{"compound": "ordered Ba0.5Sr0.5ZrO3", "space_group": "Cmmm", "method": "r²SCAN", "volume per atom [Å³ per atom]": 14.5}
{"compound": "strontium nickel oxide (Sr3Ni2O5)", "space_group": "Immm", "method": "r²SCAN+U+rVV10", "volume per atom [Å³ per atom]": 13.4}
{"compound": "lanthanum magnesium tantalum oxide (La3Mg2TaO9)", "space_group": "P2_1/c", "method": "HSE06", "volume per atom [Å³ per atom]": 12.7}
{"compound": "AgCuZnSnTe4", "space_group": "I-4", "method": "HSE06+D3", "volume per atom [Å³ per atom]": 28.9}
{"compound": "Zr4BN2", "space_group": "R-3m", "method": "r²SCAN", "volume per atom [Å³ per atom]": 14.4}
{"compound": "manganese cobalt silicide (Mn3Co4Si)", "space_group": "R-3m", "method": "r²SCAN", "volume per atom [Å³ per atom]": 11.2}
{"compound": "cubic perovskite BaNbO3", "method": "r²SCAN", "volume per atom [Å³ per atom]": 13.8, "expt.": "volume 13.18 Å³/atom (diffraction)"}
{"compound": "LuCu3S3", "space_group": "R-3", "method": "r²SCAN", "volume per atom [Å³ per atom]": 17.0}
{"compound": "MnMoTeO6", "space_group": "P2_12_12", "method": "r²SCAN+U+rVV10", "volume per atom [Å³ per atom]": 13.3}
{"compound": "bcc Cr", "system": "spin-restricted", "method": "r²SCAN", "volume per atom [Å³ per atom]": 11.3, "expt.": "Cr (Im-3m): volume 11.99 Å³/atom (diffraction)"}
{"compound": "Ta-Ni-Zn compound TaNi5Zn2", "space_group": "I4/mmm", "method": "GGA-PBEsol", "volume per atom [Å³ per atom]": 11.7}
{"compound": "barium copper selenide (BaCu3Se3)", "space_group": "Immm", "method": "r²SCAN", "volume per atom [Å³ per atom]": 22.5}